Computed values

Gd6Ag2Au [P-62m] was studied in r2SCAN meta-GGA, where its formation energy per atom equals -0.31 eV atom⁻¹.
Y2Pt9Ga8 [R-3m] was studied in r2SCAN meta-GGA, where its cell volume per atom equals 16.8 Å³/atom.
Ba2HfSnO6 [R-3m] was studied in HSE06 hybrid DFT, where its calculated minimum direct band gap equals 4.58 eV.
Li2(OH)I [Pnma] was studied in r2SCAN+rVV10, where its theoretical density equals 2.82 g/cc, its energy above the convex hull of competing phases equals -21 meV per atom and its cohesive energy of the solid equals 3.54 eV atom⁻¹.
Within r2SCAN meta-GGA, gamma-Li3PO4 is found to have a theoretical density of 2.46 g/cc, an energy above the convex hull of competing phases of -148 meV per atom and a cohesive energy of the solid of 5.02 eV atom⁻¹. As measured, it has a density of 2.45 g/cm³ (orthorhombic (S1_2)).
Fe3NiP2 [Pmn21] was studied in DFT (PBE), where its largest atomic magnetic moment equals 1.67 Bohr magnetons, its magnetization equals 0.70 T, its Fermi-level spin polarization magnitude equals 11 % and its energetic preference for ferromagnetism over the lowest-lying alternative ordering equals 14 meV per magnetic atom.
CaSc2S4 [Pnma] was studied in r2SCANh, where its magnetic moment equals 0.00 Bohr magnetons per atom.
Rb3PdH3 [P4/mmm] was studied in DFT (PBE), where its theoretical density equals 3.34 g/cc, its energy above the convex hull of competing phases equals 48 meV per atom and its cohesive energy of the solid equals 2.01 eV atom⁻¹.
Within r2SCAN+rVV10, Ag3I2Br [Immm] is found to have a cell volume per atom of 26.5 Å³/atom.
Cs2KAgCl6 [Fm-3m] was studied in r2SCAN meta-GGA, where its formation energy per atom equals -1.53 eV atom⁻¹.
Gd3(BO3)S3 [P-1] was studied in DFT (PBE), where its cell volume per atom equals 17.2 Å³/atom. In experiments on Gd3(BO3)S3 (P-1), the volume is 16.86 Å³/atom (293 K, diffraction).
ScMg5Au4 [R-3m] was studied in r2SCAN meta-GGA, where its theoretical density equals 8.56 g/cc, its energy above the convex hull of competing phases equals 30 meV per atom, its cohesive energy of the solid equals 3.21 eV atom⁻¹ and its D(E_F) equals 0.33 per eV per atom.
Within DFT (PBE), RbNa2SbS4 [I-42m] is found to have a shear modulus of elasticity of 8.8 GPa and an E of 23 GPa.
LaCe3N [Pm-3m] was studied in DFT (PBE), where its formation energy per atom equals -0.50 eV atom⁻¹.
Within HSEsol, NaHgSb [P63/mmc] is found to have a cell volume per atom of 28.4 Å³/atom.
RbNa5As2 [R-3m] was studied in r2SCAN+rVV10, where its theoretical density equals 2.62 g/cc, its energy above the convex hull of competing phases equals 15 meV per atom and its cohesive energy of the solid equals 2.09 eV atom⁻¹.